Simulation summary

When the rhombohedral Al₄C₃(112̄0) surface (R3̄m) (8.3 Å thick film) is calculated with HSE06+D3(BJ), the calculated lowest direct band-gap energy E_dir is 1.914 eV.
When the alpha-Fe(001) surface (4.2 Å thick film) is calculated with PBE, the work function φ is 3.79 eV. As measured, it has a work function of 4.67 eV ((001) face).
When scandium titanium aluminum oxide (ScTiAl₂O₆) (R3) is calculated with optB86b-vdW, the largest single-site spin moment (m_max) is 0.843 Bohr magnetons.
When a nanosheet of Ge₂WCrTe₆ (R3) (2 monolayers) is calculated with vdW-DF-cx, the DOS within ~0.2 eV of EF is 0.763 states/eV per atom, the spin polarization near the Fermi level is 1.20 % and the largest single-site spin moment (m_max) is 3.256 Bohr magnetons.
We ran PBE on the intermetallic La₃ScIn₂(101̄0) surface (P3̄m1) (19.2 Å thick film) and found that its surface energy γ is 0.84 J/m².
When the TlSe-type InTe(101) surface (11.1 Å thick film) is calculated with PBE, the ionization energy is 4.65 eV.
When an Al-on-Ge substitution (Al_Ge) (site 1 of 2) in Ge₃SiO₈ (C2/m) (1-in-9 replacement) is calculated with PBE, the calculated largest energy gap near the Fermi level is 2.230 eV and the calculated occupied-unoccupied gap is 0.000 eV.
When rock-salt TiC (Fm-3m) is calculated with PW91, the DOS within ~0.4 eV of EF is 0.156 states/eV per atom.